First-principles data

Calculations on Al2ScN3 [P3m1] with r2SCAN yield a lowest optical phonon at the zone centre (negative if imaginary) of 79.28 cm⁻¹, a mean electronic relative permittivity of 5.046, a long-wavelength refractive index (mean over directions) of 2.246 and a birefringence (extraordinary less ordinary index) of -0.020.
Calculations on a freestanding sheet of SSeZr (using the MoSSe cell parameters) with r2SCAN yield a density of states within about 0.2 eV of the Fermi level of 0.308 states/eV per atom.
Calculations on a freestanding sheet of HfO₂S₃SeZr (ε_biax = -2% in plane) with HSEsol yield a calculated smallest direct gap of 2.010 eV.
With r2SCAN, we obtain for S₅Ta₂ [P2/m] (P = 3 GPa) a density of states within about 0.2 eV of the Fermi level of 0.468 states/eV per atom and an enthalpy relative to the Cmmm structure of -0.310 meV/atom.
Calculations on Ni₃Pt [P-6m2] (using the Ni₃Fe cell parameters) with PBE yield a mean distance to the nearest neighbour of 2.424 Å and a mean distance from the Pt site to its 12 nearest neighbours of 2.556 Å.
Calculations on Cu₅Ni₂ [R-3m] (under biaxial strain of +1.2% in the (0001) plane) with PBEsol yield a density of states within about 0.2 eV of the Fermi level of 0.542 states/eV per atom.
With GFN1-xTB (tight binding), we obtain for W4S7Te [Cm] (-0.8% uniaxial strain along [100]) a volume of 17.3 Å³ per atom.
With r2SCAN, we obtain for spinel nickel orthogermanate (under biaxial strain of +1.5% in the (001) plane) a density of 5.970 g/cm³, a mean distance to the nearest neighbour of 1.864 Å, a shortest distance from Ge to its first shell of neighbours of 1.793 Å, a longest distance from Ge to its first shell of neighbours of 1.793 Å and a strain normal to the (001) plane of -1.456 %.
With PBEsol, we obtain for Rb2Se [Fm-3m] (on the lattice of Rb2S) a calculated smallest direct gap of 2.494 eV.
With HSE06, we obtain for InGa4P4Sb [R3m] a calculated smallest direct gap of 0.401 eV.
Calculations on Gd2Cu6P5 [I4/mmm] with PBE+U yield a largest spin moment on one atom of 6.900 μB.
Calculations on fluorite-type lutetium dihydride with PBE yield an elastic constant C44 of 78.88 GPa, a Poisson's ratio (Hill average) of 0.225, a longitudinal speed of sound in a polycrystal of 4.322 km/s, a transverse speed of sound in a polycrystal of 2.575 km/s and an elastic Debye temperature of 387.6 K. Measurements on it find a Debye temperature of 361 K.
Calculations on HgMgS₃Zn [P3m1] (under biaxial strain of -1.6% in the (0001) plane) with MACE-MPA-0 (machine-learned potential) yield an energy relative to the unstrained cell of 3.710 meV/atom and a mean in-plane stress, positive in tension of -1.599 GPa.
Calculations on ordered AlP₀.₅Sb₀.₅ [P3m1] with r2SCAN (remark: without LO-TO splitting) yield a highest zone-center phonon of 416 cm⁻¹.
With LDA, we obtain for ferroelectric orthorhombic zirconium(IV) oxide (remark: doubtful: it includes the strain energy of another functional's geometry) a formation energy of -3.88 eV per atom. Experimentally, ZrO2 (phase not stated) has a formation enthalpy of -1101 kJ/mol (298 K).
With PET-OMAD-S (machine-learned potential), we obtain for B1 beryllium monoxide a volume of 5.9 Å³ per atom. Measurements on BeO (P63mc) find a volume of 6.90 Å³/atom (diffraction).
With revTPSS, we obtain for AgW [Pmma] a density of states within about 0.2 eV of the Fermi level of 0.694 states/eV per atom and a mean Fermi velocity of 4.434 10⁵ m/s.
Calculations on a freestanding sheet of AlGaO₃ with GLLB-SC yield a calculated band gap of 3.65 eV.
Calculations on GeN₈Si₄Zr [Pm] with PBE yield a hole mass (harmonic mean over directions) of 1.242 m_e.
Calculations on FeIrNi2 [Pmm2] (+1% uniaxial strain along [010]) with PBE yield a volume of 12.2 Å³ per atom.
Calculations on Au (gold) [Fm-3m] with PBE yield a volume of 18.2 Å³ per atom. Measurements on it find a volume of 16.96 Å³/atom (diffraction).
With r2SCAN, we obtain for Ni3In3Sn2 [Pm] a mean distance from the In site to its first shell of neighbours of 3.158 Å.
With rev-vdW-DF2, we obtain for BiGe₂S₈Sb₃ [Cm] a formation energy of -0.35 eV per atom.
With PBE, we obtain for tetragonal perovskite lead(II) titanate (under biaxial strain of +0.5% in the (001) plane) a lowest optical phonon at the zone centre (negative if imaginary) of 94.74 cm⁻¹, a mean electronic relative permittivity of 6.175, a long-wavelength refractive index (mean over directions) of 2.485 and a birefringence (extraordinary less ordinary index) of -0.071. In experiments on unstrained PbTiO3 (P4mm), the electronic permittivity is 7 (300 K) and the refractive index is 2.668 (ceramic, at 633 nm).